DFT-r2SCAN gives AgBiTe2 (space group P4/mmm) a ρ_calc of 7.947 g/cm3, an average nearest-neighbour interatomic distance of 3.102 Å, a unit-cell parameter a of 4.387 Å, a lattice constant c of 6.210 Å and a shortest interatomic distance involving Bi of 3.102 Å. Experimentally, AgBiTe2 (phase not stated) has a density of 8.14 g/cm³ (X-ray density). DFT-r2SCAN predicts that SrAgSn (space group P-6m2, hexagonal) has an average DOS within approximately ±0.2 eV of the Fermi level of 0.257 states/eV per atom. DFT-r2SCAN predicts that HfSeH₂ (space group R3m, rhombohedral) has a c33 of 240.2 GPa, a c44 of 58.09 GPa, a VRH Poisson's ratio of 0.227, a speed of sound (longitudinal, polycrystalline) of 4.883 km/s, an aggregate shear-wave velocity VS of 2.901 km/s and a Debye temperature (elastic) of 418.2 K. DFT-r2SCAN predicts that Hf4InGa (space group C2/m) has an avg. NN distance at the Hf site (12 neighbors) of 3.112 Å. DFT-PBEsol predicts that Ni₂Al (space group I4/mmm, tetragonal) has an average DOS within approximately ±0.2 eV of the Fermi level of 0.639 states/eV per atom, an average band velocity magnitude at EF of 3.903 10⁵ m/s, a shear modulus (VRH average) of 52.77 GPa, a VRH Young's modulus of 144.8 GPa, a c11 of 199.2 GPa and a c12 of 186.2 GPa. SevenNet-0 (machine-learned potential) predicts that MoB₃ (space group R-3m, rhombohedral) has a bulk modulus of 274 GPa. SevenNet-0 (machine-learned potential) predicts that Ba₂SrSn₃O₉ (space group P4/mmm, tetragonal) has a volume per atom of 14.4 Å³/atom. revTPSS gives NaRhS₂ (space group P-3m1, trigonal) a ΔEf of -0.76 eV per atom. DFT-PBEsol gives La₂NAs (space group P4/mmm, tetragonal) a bulk modulus of 88 GPa. DFT-r2SCAN predicts that SnZrO3 (space group Amm2) (-0.5% biaxial strain in the (010) plane) has a conduction-band effective mass of 0.37 m0. DFT (LDA) gives HfSnS₂Se₂ (space group P-3m1, trigonal) a theoretical lowest direct band-gap energy E_dir of 1.176 eV. DFT-PBEsol gives Ag₂CuIn₉ (space group C2/m, monoclinic) (remark: without LO-TO splitting) a highest optical phonon frequency at Γ of 174 cm^-1. DFT-r2SCAN gives Ga₃Al₃N₅P (space group Pmm2, orthorhombic) (-1.5% [010] uniaxial strain) a maximum distance from Ga to its first-shell neighbors of 1.980 Å and an average lateral strain of 0.428 %. DFT-r2SCAN predicts that ScGa₃Al₂N₆ (space group C222, orthorhombic) has a Debye temperature (elastic) of 649.4 K. DFT-HSE06 gives Mn₃AlTe₆ (space group Pm, monoclinic) (external pressure of 4.5 GPa) (remark: doubtful: the run may have ended in a false, metastable or unconverged electronic or spin state) a total magnetic moment per atom of 1.01 μB per atom. r²SCAN-L gives HfNb2N (space group P4/nmm) (remark: doubtful: the average over energy may be far from the value at the Fermi level itself, and can even change the other way) an average DOS within approximately ±0.2 eV of the Fermi level of 0.877 states/eV per atom. DFT-PBEsol gives orthorhombic AgCNS (space group Pnnm, orthorhombic) (+1% [001] uniaxial strain) a mh* (harmonic average over directions) of 0.771 m0, an E_strained − E_unstrained of 0.049 meV per atom and a uniaxial tensile stress (negative in compression) of 0.151 GPa. DFT-PBEsol predicts that Ca₂Co₃Cd (space group R-3m, rhombohedral) (spin-parallel state) has a total magnetic moment per atom of 0.56 μB per atom. PET-MAD-S 1.6 (machine-learned potential) gives Mg₂Cu₂PAs (space group P-6m2, hexagonal) a ΔEf of -0.39 eV per atom. DFT-HSE06 predicts that Pb₂HfZrO₆ (space group Fm-3m, cubic) has a conduction-band effective mass of 0.28 m0. DFT-PBEsol predicts that MnCo₂Pt₅ (space group Cmmm, orthorhombic) has a ρ_calc of 17.31 g/cm3, an average nearest-neighbour interatomic distance of 2.675 Å, a unit-cell parameter a of 5.373 Å, a b lattice parameter of 7.594 Å, a lattice constant c of 5.398 Å and an avg. NN distance at the Pt site (12 neighbors) of 2.691 Å. MACE-MPA-0 (machine-learned potential) predicts that V₄Mn₃Ru (space group Pmmm, orthorhombic) has a volume per atom of 12.3 Å³/atom. DFT-PBEsol predicts that CuAl₂O₄ (space group P-42m, tetragonal) has a ΔEf of -2.15 eV per atom. In the lab, CuAl2O4 (Fd-3m) shows a formation enthalpy of -1824 kJ/mol (powder, DSC of the reaction with CO). DFT-r2SCAN gives ordered Mg₀.₆Hg₀.₄Se (space group I-4m2, tetragonal) (+1.5% biaxial strain in (001), no Poisson relaxation) a conduction-band effective mass of 0.14 m0.